Computed values

Compound & Symmetry & Case & Method & Result & measured \\
\hline
strontium lead sulfide SrPbS$_2$ & R$\bar{3}$m & - & HSE06 & energy of formation -1.4 eV per atom & - \\
ordered Sr$_{0.25}$Ca$_{0.75}$S & P4/mmm & uniaxial strain ε = +0.75% along [110] & r2SCAN+D3(BJ) & static permittivity 11 & - \\
potassium lanthanum sulfide KLaS$_2$ & P6$_3$/mmc & - & PBEsol & volume 28 Å³ per atom & KLaS2 (R-3m): volume = 28.79 Å³/atom (300 K, diffraction) \\
barium silver silicide BaAgSi$_3$ & I4mm & - & SevenNet-0 (machine-learned potential) & lowest optical phonon at the zone centre (negative if imaginary) 57.62 cm⁻¹ & - \\